{"compound": "cubic perovskite O3PbSn", "method": "DFT (LDA)", "atomic volume [Å³ per atom]": 13.4, "observed": "O3PbSn (Fd-3m): volume 15.39 Å³/atom (diffraction)"}
{"compound": "B3Ga4P7", "space_group": "R3", "system": "lattice fixed to that of Ga4B3As7", "method": "DD-r²SCANH", "computed Eg (direct) [eV]": 2.849}
{"compound": "As2Cr", "space_group": "Pnn2", "method": "DFT-PBEsol", "atomic volume [Å³ per atom]": 16.8}
{"compound": "ordered CdS0.5Te0.5", "space_group": "Pmc21", "method": "Stillinger-Weber (force field)", "compression modulus [GPa]": 49}